First-principles data

HfTa<sub>2</sub>AlC<sub>4</sub> in #47 was studied in DFT-LDA (remark: doubtful: it includes the strain energy of another functional's geometry), where its formation enthalpy equals -0.5 eV atom⁻¹. MnAgZnIn in P4mm was studied in DFT-LDA, where its ⟨v<sub>F</sub>⟩ equals 4.644 10⁵ m/s and its largest on-site spin moment equals 3.585 Bohr magnetons. CoNi<sub>2</sub>Ga in #123 (uniaxial strain ε = -3% along [001]) was studied in HSEsol (remark: without LO-TO splitting), where its top zone-centre optical mode equals 298 1/cm. Measurements on GeO2 (P42/mnm) find a volume of 9.23 Å³/atom (diffraction). rutile GeO2 in P42/mnm was studied in GGA-PBEsol, where its atomic volume equals 9 Å³/atom. Mg<sub>2</sub>CuGaTe<sub>4</sub> in #121 was studied in DSH, where its theoretical band gap equals 2.2 eV. Within PET-OMat-S (machine-learned potential), Ti<sub>3</sub>Mo<sub>2</sub>Ni in #123 is found to have a formation enthalpy of -0.2 eV atom⁻¹. LaTaNbPt<sub>2</sub> in #119 was studied in HSE, where its atomic volume equals 21 Å³/atom. Within GGA-PBEsol, YInGa<sub>2</sub>N<sub>4</sub> in #82 (under biaxial strain of -3.6% in the (001) plane) is found to have an ε<sub>s</sub> of 12.